{"formula": "ordered RuSi0.5Ge1.5", "sg": "P3m1", "xc": "PBEsol+SOC", "computed bandgap energy [eV]": 0.0}
{"formula": "ZrPtAg", "sg": "I4mm", "xc": "HISS", "computed bandgap energy [eV]": 0.0}
{"formula": "CSi11", "sg": "Pmm2", "xc": "HSE06 hybrid DFT", "computed bandgap energy [eV]": 0.3}
{"formula": "ScAsSe3", "sg": "P2_1/m", "xc": "r2SCAN50", "computed bandgap energy [eV]": 2.9}
{"formula": "Ni4SeTe3", "sg": "R3m", "xc": "rSCAN", "computed bandgap energy [eV]": 0.0}
{"formula": "MgLuCu3Ag", "sg": "R3m", "case": "on the lattice of MgScCu3Ag", "xc": "r2SCAN meta-GGA", "computed bandgap energy [eV]": 0.0}
{"formula": "Ba2LaRuO6", "sg": "P-1", "case": "+1% biaxial strain in the (100) plane", "xc": "PBEsol+SOC", "remark": "not the ground state; doubtful: the gap is so narrow that the bands may be crossed or inverted", "computed bandgap energy [eV]": 0.1}
{"formula": "Hf2WS3Te3", "sg": "P3m1", "xc": "HSE06 hybrid DFT", "computed bandgap energy [eV]": 0.0}
{"formula": "NaLi2TaO4", "sg": "C2/m", "xc": "B1WC", "computed bandgap energy [eV]": 4.6}
{"formula": "Pd3Au", "sg": "I4/mmm", "case": "at 2 GPa", "xc": "DFT (PBEsol)", "computed bandgap energy [eV]": 0.0}
{"formula": "Mo2WRu3Ni6", "sg": "C2/m", "case": "-1.2% biaxial strain in the (001) plane", "xc": "HISS", "computed bandgap energy [eV]": 0.0}
{"formula": "Ta3Rh5", "sg": "Amm2", "xc": "HSE06 hybrid DFT", "computed bandgap energy [eV]": 0.0}
{"formula": "PbHfO3", "sg": "C2/m", "xc": "HSE06 hybrid DFT", "computed bandgap energy [eV]": 3.2, "experiment": "PbHfO3 (perovskite, Pbam): band gap 3.4 eV (optical measurement)"}
{"formula": "LiAgGa2Te4", "sg": "I-4", "xc": "PBE0", "computed bandgap energy [eV]": 2.5}
{"formula": "AlS", "sg": "R-3m", "xc": "PBE0", "computed bandgap energy [eV]": 2.8}
{"formula": "ordered NdP0.5Sb0.5", "sg": "P4/mmm", "case": "on the lattice of La2PSb", "xc": "DFT (PBEsol)", "computed bandgap energy [eV]": 0.0}